Simulation summary

PBEsol predicts that ScIn2AlN4 (space group R-3m) (at 4 GPa) (remark: without LO-TO splitting) has a top optical phonon of 649 cm⁻¹.
r2SCAN predicts that tetragonal In5As2Sb3 (space group No. 119) has a calculated band gap of 0.00 eV. Experiment gives InAs0.4Sb0.6 (alloy, F-43m) an optical gap of 0.1 eV (298 K, approximate composition of gap minimum; may be raised by Moss-Burstein shift, optical absorption).
PBEsol gives tetragonal Sr2Ir2GaSn (space group No. 99) a density of states within about 0.2 eV of the Fermi level of 0.547 states/eV per atom, a shear modulus (Hill average) of 34.42 GPa, a Young's modulus (Hill average) of 84.98 GPa, an elastic constant C11 of 134.3 GPa, an elastic constant C12 of 37.38 GPa and an elastic constant C13 of 28.92 GPa.
PBEsol gives Ta3NbW2Ag2 (space group Pmm2) a resistivity at 300 K of 33.4 μΩ cm.
evGW0@r2SCAN gives open-framework elemental silicon (Si24) (space group No. 63) a calculated smallest direct gap of 1.134 eV. In experiments on it, the smallest direct gap is 1.39 eV (powder, optical absorption edge).
WC gives CuSn (space group P6/mmm) a density of states within about 0.2 eV of the Fermi level of 0.403 states/eV per atom.
r2SCAN predicts that trigonal Be3Zn3S5Se (space group No. 156) (-2% equibiaxial strain in (0001)) has an energy relative to the unstrained cell of 7.878 meV/atom and a mean in-plane stress, positive in tension of -3.723 GPa.
HSE06 predicts that orthorhombic Mg5Y (space group No. 65) has a density of states within about 0.2 eV of the Fermi level of 0.456 states/eV per atom.
PBEsol+D4+SOC predicts that orthorhombic RbTe (space group No. 55) has a volume of 36.5 Å³ per atom.
r2SCAN gives rhombohedral CdZnSeTe (space group No. 160) (cell parameters taken from HgZnSeTe) a lowest optical phonon at the zone centre (negative if imaginary) of 37.05 cm⁻¹.
HSE06 predicts that rhombohedral AuZn2Ga (space group No. 160) has a density of states within about 0.2 eV of the Fermi level of 0.263 states/eV per atom.
HSE06 predicts that In2Al2P3As (space group P-4m2) (+3% uniaxial strain along [110], other dimensions held) has a lowest optical phonon at the zone centre (negative if imaginary) of 57.56 cm⁻¹.
vdW-DF3-opt2 gives rhombohedral Ag2HfWO6 (space group No. 148) a hole mass (harmonic mean over directions) of 1.963 m_e.
PET-OMat-S (machine-learned potential) gives tetragonal La2NiZnB (space group No. 123) a volume of 22.4 Å³ per atom.
r2SCAN gives monoclinic Zn3Pt6CoNi2 (space group No. 12) (remark: without LO-TO splitting) a top optical phonon of 235 cm⁻¹.
HSE06 predicts that orthorhombic Ir5Pt (space group No. 65) ((001)-plane biaxial strain: +2%, cell clamped out of plane) has a density of states within about 0.2 eV of the Fermi level of 0.848 states/eV per atom, an energy relative to the unstrained cell of 28.24 meV/atom and a mean in-plane stress, positive in tension of 15.05 GPa.
vdW-DF2 predicts that tetragonal RuCuGa2 (space group No. 123) has a density of states within about 0.2 eV of the Fermi level of 0.495 states/eV per atom.
r2SCAN+D3(BJ) predicts that Cd2Ga2S5 (space group P-3m1) has a lowest optical phonon at the zone centre (negative if imaginary) of 38.52 cm⁻¹.
r2SCAN predicts that La6IrO12 (space group R-3) (+2.4% uniaxial strain along [0001]) has a largest spin moment on one atom of 1.401 μB, an energy relative to the unstrained cell of 4.182 meV/atom and a uniaxial stress, positive in tension of 3.364 GPa.
PBEsol predicts that rhombohedral Ge7S5Se2 (space group No. 166) has an elastic constant C44 of 73.66 GPa, a Poisson's ratio (Hill average) of 0.202, a longitudinal speed of sound in a polycrystal of 5.297 km/s, a transverse speed of sound in a polycrystal of 3.237 km/s and an elastic Debye temperature of 394.0 K.
HSEsol gives hexagonal NbMoRuC (space group No. 187) a volume of 12.8 Å³ per atom.
BEEF-vdW predicts that Fe2CoGe (space group P4/mmm) has an energy of formation of -0.08 eV per atom.
HISS predicts that Ni3In (space group P63/mmc) (-2.4% uniaxial strain along [1-100]) (remark: doubtful: the cell isn't fully relaxed) has a net moment of 0.69 μB per atom.
r2SCAN predicts that rhombohedral Ga7P4As3 (space group No. 160) (remark: without LO-TO splitting) has a top optical phonon of 382 cm⁻¹.